compound; symmetry; measured; theory; result
LuVO3; Pnma; -; r²SCANh; formation enthalpy -3.38 eV atom⁻¹
CrRuSbO7; P21, no. 4; -; r²SCAN+U+rVV10; total magnetic moment per atom 0.00 μ_B/atom
barium monoferrite; Cmc21, no. 36; ordered moment = 3.74 μB (gamma, stuffed tridymite, orthorhombic Cmc2_1, for Fe, 300 K, neutron powder diffraction); r2SCAN meta-GGA; "maximum on-site magnetic moment 3.48 Bohr magnetons; spontaneous magnetization 0.00 T; energy gain of the FM state over the most stable alternative spin configuration -452 meV per magnetic atom"
Co3AsO6; R3; -; r²SCAN+U; "shear modulus G 85 GPa; Young's modulus (Y) 223 GPa"
(10-11)-oriented NaRu(OH)6 surface; R-3, no. 148; -; r²SCAN+rVV10; surface formation energy 0.45 J/m²
NiAlTaO6; P2/c; -; r²SCAN+U; V/N 10.1 A^3/atom
MnFe2F8; Fmmm, no. 69; -; r²SCAN+U; total magnetic moment per atom 0.00 μ_B/atom
MnInSi; P4/nmm, no. 129; -; r2SCAN meta-GGA; formation enthalpy -0.05 eV atom⁻¹